AcLaSe₄Tl₂ (#10) / HSE06 / calculated least direct gap: 2.42 eV / calculated band gap with spin-orbit coupling: 2.15 eV / calculated least direct gap with spin-orbit coupling: 2.34 eV
KRbTe (#216) / r²SCAN+rVV10 / calculated least direct gap: 2.50 eV / calculated band gap with spin-orbit coupling: 2.17 eV
Br₆HgLi₂Mn (#146) / r²SCAN+U+rVV10 / calculated least direct gap: 2.05 eV / calculated band gap with spin-orbit coupling: 2.02 eV
Br₆Ga₂I₂Mn (#12) / r²SCAN+U+rVV10 / calculated least direct gap: 2.95 eV / calculated band gap with spin-orbit coupling: 2.81 eV
ordered Ba₁.₅Ca₀.₅PaN₃ (#12) / HSE06 / calculated least direct gap: 0.99 eV / calculated band gap with spin-orbit coupling: 0.82 eV / calculated least direct gap with spin-orbit coupling: 0.82 eV
Cr₂Li₃MnS₆ (#12) / HSE06 / calculated least direct gap: 0.91 eV
BaSiSe3 (P21/c) / HSE06 / calculated least direct gap: 3.29 eV / calculated band gap with spin-orbit coupling: 3.20 eV
C₁₀H₃Br₂Cl₂IN₂ (#1) / HSE06 / calculated least direct gap: 4.10 eV / calculated band gap with spin-orbit coupling: 3.99 eV / calculated least direct gap with spin-orbit coupling: 4.05 eV
B1 AlN / GW (G0W0 from r²SCAN) / calculated least direct gap: 8.00 eV / quasiparticle weight at valence top: 0.82 / quasiparticle weight at conduction bottom: 0.85 [measured: AlN (F-43m): smallest direct gap 5.93 eV (film, spectroscopic ellipsometry)]
CsO₂Sm (#194) / HSE06 (remark: 4f levels left out) / calculated least direct gap: 4.36 eV
CuNbN2 (R-3m) / HSE06 / calculated least direct gap: 1.46 eV / calculated band gap with spin-orbit coupling: 1.12 eV [measured: optical gap 1.3 eV (optical absorption onset)]
CuHg2GaTe4 (I-4) / HSE06 / calculated least direct gap: 0.61 eV / calculated band gap with spin-orbit coupling: 0.34 eV / calculated least direct gap with spin-orbit coupling: 0.34 eV
Fe₅O₁₂Ti₃ (#1) / HSE06 / calculated least direct gap: 1.70 eV
Cl₈Co₂KRh (#148) / HSE06 / calculated least direct gap: 2.98 eV
HgInPSe (#160) / GW (G0W0 from HSE06) / calculated least direct gap: 0.84 eV / quasiparticle weight at valence top: 0.76 / quasiparticle weight at conduction bottom: 0.79 / calculated band gap with spin-orbit coupling: 0.76 eV / calculated least direct gap with spin-orbit coupling: 0.76 eV
Ba3Sb2 (P-3m1) / HSE06 / calculated least direct gap: 1.06 eV / calculated band gap with spin-orbit coupling: 0.61 eV / calculated least direct gap with spin-orbit coupling: 1.01 eV